First-principles data

[DFT (PBEsol)] Tl4SeS3 (space group Fmm2) (remark: doubtful: the gap is so narrow that the bands may be crossed or inverted): calculated band gap = 0.09 eV
[MACE-MPA-0 (machine-learned potential)] (100)-oriented ZrNiSi2 surface (space group Pmn21), 3.8 Å film: surface energy γ = 1.57 J/m^2
[DFT (PBEsol)] (010)-oriented IrPtSi2 surface (space group P21/m), 3.5 Å film: work function Φ = 4.73 eV
[EAM (force field)] Nb (space group Im-3m), (311) surface, 4.0 Å film: surface energy γ = 2.08 J/m^2; vs expt.: Nb (Im-3m): mean surface energy = 2.1 J/m² (high temperature, printed temperature unit doubtful)
[r2SCAN0] potassium lutetium sulfide (space group C2/m), under -1.5% of biaxial strain in the (10-10) plane: calculated largest energy gap near the Fermi level = 4.061 eV, calculated HOMO-LUMO gap = 4.061 eV; vs expt.: KLuS2 (R-3m): optical gap = 4.03 eV (at room temperature, by photoluminescence excitation, on Eu-doped single-crystalline platelets)
[vdW-DF-cx] SbNbS4 (space group P-6m2), W-on-Nb substitution, 1 in 4 (remark: doubtful: it includes the strain energy of another functional's geometry): energy of substitution = 1.12 eV
[DFT (PBEsol)] ordered Hf0.8Zr0.2C (space group C2/m): a = 10.83 Å, cell length b = 3.267 Å, cell parameter along the c axis = 8.000 Å, volumetric mass density = 11.66 g/cm3, average nearest-neighbor distance ⟨d_NN⟩ = 2.303 Å, conventional-cell β = 119.5 °
[DFT (PBEsol)] V2Pt5NiSi8 (space group Pm): average DOS within approximately ±0.4 eV of the Fermi level = 0.486 states/eV per atom, spin polarization near the Fermi level = 8.14 %, maximum site-projected spin moment = 0.889 Bohr magnetons